Calculated properties

1. Sc₂AlP₃ (Immm): PET-OMat-S (machine-learned potential) (remark: without LO-TO splitting) highest phonon wavenumber at q = 0 (without LO–TO splitting) 338 cm-1
2. BaMg2P2 (P-3m1): PBE lattice parameter a 4.387 Å, lattice constant c 7.619 Å, calculated density 3.241 g/cm^3, mean nearest-neighbour distance 2.768 Å, smallest first-neighbour distance of phosphorus 2.635 Å, largest P–ligand distance in the first coordination shell 2.646 Å [expt.: a = 4.367 Å (powder, Guinier X-ray diffraction)]
3. Si₆O (P3̄1c), in the Ge₆O lattice: WC average DOS within approximately ±0.4 eV of the Fermi level 0.438 states/eV per atom
4. Bi₂Sb₂P₃I₃ (Cm), under biaxial strain of -1% in the (001) plane: PBE+D3(BJ) largest Bi–ligand distance in the first coordination shell 2.676 Å, lattice strain Δd/d0 of the (001) planes 1.197 %
5. MgEu₂CdP₃ (C2/m): PBE+U magnetic moment per atom 2.00 μB/atom
6. lutetium niobate (P2₁): r2SCAN (remark: doubtful: it includes the strain energy of another functional's geometry) E_f -3.30 eV per atom
7. TiSSe (P3̄m1), under uniaxial strain of -1% in the [11̄00] direction: LDA average DOS within approximately ±0.2 eV of the Fermi level 0.283 states/eV per atom
8. zinc-blende cadmium telluride, under uniaxial strain of +0.5% in the [001] direction: r2SCAN calculated Eg^dir 1.145 eV [expt.: unstrained CdTe (F-43m): band gap = 1.45 eV (298 K)]
9. SrCa₃Zn₂N₄ (Amm2): PBEsol electron effective mass m* 1.28 m_0
10. InAlO₃ (P6₃/mmc), +2% equibiaxial strain in (101̄0), other strain components zero: PBE mean nearest-neighbour distance 1.980 Å, smallest first-neighbour distance of aluminum 1.906 Å, largest Al–ligand distance in the first coordination shell 1.938 Å
11. WSTe (R3m): HSE06@PBE calculated Eg^dir 2.177 eV
12. CdPdO₂ (Pmna): PBEsol (remark: doubtful: it includes the strain energy of another functional's geometry) E_f -0.75 eV per atom